DFT results

| formula | symmetry | method | remark | result | expt. |
|---|---|---|---|---|---|
| β-SeO₂ | - | r2SCAN+rVV10 | - | computed Eg^dir 4.39 eV | - |
| perovskite NdMnO₃ | - | r2SCAN+U | 4f levels left out | computed Eg^dir 0.22 eV | - |
| monoclinic YbO(OH) | - | DFT (r2SCAN) | - | computed Eg^dir 0.72 eV; computed band gap with SOC 0.52 eV | - |
| SrCu4TiO(PO4)4 | P4212 | DFT (r2SCAN) | - | computed Eg^dir 1.87 eV | - |
| LiFeP₂O₇ | P2₁ | r2SCAN+U | - | computed Eg^dir 3.00 eV | optical gap 2.58 eV (single crystal, absorption edge in optical transmission) |
| SrMgNiF6 | P-31c | r2SCAN+U | - | computed Eg^dir 5.54 eV | - |
| Ca₃BiAs | Pmmn | r2SCAN+rVV10 | - | computed Eg^dir 0.96 eV; computed band gap with SOC 0.73 eV | - |
| GaSnMoO₆ | P4₂nm | r2SCAN+U | - | computed Eg^dir 2.05 eV; computed band gap with SOC 2.00 eV | - |
| NaLi3(NH2)4 | I-4 | DFT (r2SCAN) | - | computed Eg^dir 3.35 eV | - |
| pyrochlore Nd₂Ru₂O₇ | - | DFT (r2SCAN) | 4f levels left out | computed Eg^dir 0.26 eV | - |
| YbHCl | P4/nmm | DFT (r2SCAN) | - | computed Eg^dir 0.57 eV; computed band gap with SOC 0.18 eV | - |
| AgF | P6₃/mmc | DFT (r2SCAN) | - | computed Eg^dir 0.72 eV | AgF (Fm-3m): smallest direct gap 4.63 eV (single crystal, direct transition at zone centre) |
| ZnInGaSeS3 | P1 | DFT (r2SCAN) | - | computed Eg^dir 2.21 eV | - |
| NaTl₂MoF₆ | Fm-3m | r2SCAN+U | - | computed Eg^dir 3.02 eV; computed band gap with SOC 2.76 eV | - |
| LiAsF₆·3H₂O | P6₃mc | r2SCAN+rVV10 | - | computed Eg^dir 4.82 eV | - |
| MgNiTi2O6 | R3 | r2SCAN+U | - | computed Eg^dir 3.53 eV | - |